Hf4O (Cmce) was studied in derived from r2SCAN and from the RPA on formation and cohesion (on r2SCAN's orbitals), where its abs(ΔE_f(RPA) − ΔE_f(DFT)) equals 0.037 eV/atom.
Within r²SCAN, NaAgF2 (R-3m) is found to have a magnetic moment of 0.00 Bohr magnetons per atom.
Na₆Zn(SO₄)₄·2H₂O (P1̄, #2) was studied in r2SCAN+rVV10, where its atomic volume equals 11.0 Å^3/atom.
LiSrSb (Pnma, #62) was studied in r2SCAN+rVV10, where its theoretical density equals 4.41 g/cc, its formation energy with respect to competing phases equals -86 meV atom⁻¹ and its cohesive energy equals 3.26 eV/atom.
Mg3Al2Se6 (R3) was studied in r2SCAN+rVV10, where its magnetic moment equals 0.00 Bohr magnetons per atom.
Within r2SCAN+rVV10, LaNiRhIn (Pmma, #51) is found to have a bulk elastic modulus of 89 GPa.
gittinsite (CaZrSi₂O₇) was studied in HSE06, where its calculated direct band gap equals 6.62 eV.
Within r²SCAN, Ti₄NbC₄ (I4/m, #87) is found to have a magnetic moment of 0.00 Bohr magnetons per atom.
Within r2SCAN+rVV10, Cd₃BeS₄ (I4̄2m, #121) is found to have an atomic volume of 21.8 Å^3/atom.
Sr₂SF₂ (P3̄m1, #164) was studied in AFQMC on cohesion (against r2SCAN), where its cohesive energy correction ΔE_coh from AFQMC equals -0.06 eV/atom.
Zn₂InGaO₅ (P6₃/mmc, #194) was studied in HSE06, where its calculated direct band gap equals 3.06 eV. Experiment gives it a band gap of 3.16 eV (powder, diffuse reflectance).
Within r2SCAN+rVV10, TiVP (Pnma) is found to have a theoretical density of 5.30 g/cc, a cohesive energy of 5.40 eV/atom and a density of states at the Fermi level of 0.411 per eV per atom.
Within vdW-DF-cx, ErAsTe (Pnma, #62) is found to have an atomic volume of 23.9 Å^3/atom. Experimentally, it has a volume of 24.27 Å³/atom (153 K, diffraction).
Within PBEsol+DMFT at 600 K with a fixed double counting, MnFe₂Ga₃ (C2/m, #12) (double counting: fixed, bands: pbesol, kelvin: 600) is found to have a proportion of states on the magnetic ions at the poorer edge of the DMFT band gap, defined as 0 if the gap is absent or set by a broad band of 0.00 %.
MgIn2C2 (P-3m1) was studied in r²SCAN, where its bulk elastic modulus equals 98 GPa.
Within r²SCAN, Ag₂HgSiTe₂S₂ (C2, #5) is found to have a theoretical density of 6.01 g/cc, a formation energy with respect to competing phases of 108 meV atom⁻¹ and a cohesive energy of 2.93 eV/atom.